Computed values

TlSe-type InGaTe2 [I4/mcm], at 4 GPa by r2SCAN (remark: without LO-TO splitting) => highest Γ-point phonon frequency 236 cm-1
intermetallic Zr2ZnGa5 [Cmmm, No. 65] by PBEsol => bulk modulus B_0 109 GPa
cesium strontium manganese iodide Cs2SrMnI6 [Fm-3m, No. 225] by PBEsol => E_f -1.41 eV/atom
Li2Mg2InGaO6 [C2, No. 5] by SevenNet-l3i5 (machine-learned potential) => volume 9.9 Å^3/atom
ZrSn2S2Se4 [P3m1, No. 156] by MS2 (remark: doubtful: it includes the strain energy of another functional's geometry) => E_f -0.81 eV/atom
15R-carborundum, uniaxial strain ∥ [11-20]: +1.6% by revPBE0 (remark: without LO-TO splitting) => highest Γ-point phonon frequency 950 cm-1 [measured: unstrained SiC (15R, R3m): highest zone-centre phonon 965 cm⁻¹ (Raman)]
potassium thallium vanadium selenide K2TlVSe4 [I-42m, No. 121], at 1.5 gigapascals by PBEsol (remark: doubtful) => static ε_r 14.5
intermetallic ScCo4Zn [F-43m, No. 216], uniaxial strain ∥ [111]: +4.5% by PET-OMat-S (machine-learned potential) => volume 13.2 Å^3/atom
NbRu2Zn [Fm-3m], at 10 GPa by r2SCAN => density of states within about 0.2 eV of the Fermi energy 0.782 states/eV per atom, Fermi-surface average of v_F 3.811 10⁵ m/s
intermetallic TaV3Sn4 [Amm2, No. 38] by PET-OMat-S (machine-learned potential) => E_f 0.02 eV/atom
TiRu2Al3 [P4/mmm], on the lattice of TiCo2Al3 by r2SCAN => phonon resistivity ρ_ph perpendicular to c at T = 300 K 11.76 micro-ohm cm, phonon-limited resistivity along the c axis at 300 K 22.63 micro-ohm cm, EPC constant λ 0.355, mean free path of electrons at 300 K 6.605 nm
Y2AsPSe8 [C2, No. 5] by SevenNet-0+D3(BJ) (machine-learned potential) (remark: doubtful: it relaxed to a cell whose proportions differ from the given one's by over 8%) => bulk modulus B_0 36 GPa
intermetallic CaY2Zn2Au [I4mm, No. 107] by r2SCAN => density of states within about 0.4 eV of the Fermi energy 0.623 states/eV per atom
palladium thallium fluoride PdTl2F6 [Fm-3m, No. 225] by PBEsol => E_f -1.60 eV/atom
zirconium nickel germanide ZrNiGe [P-62m, No. 189] by HSE06 => density of states within about 0.2 eV of the Fermi energy 0.277 states/eV per atom
ScPO4 (scandium orthophosphate) [Cmmm, No. 65] by PBEsol => volume 9.5 Å^3/atom [measured: ScPO4 (I41/amd): volume 10.50 Å³/atom (diffraction)]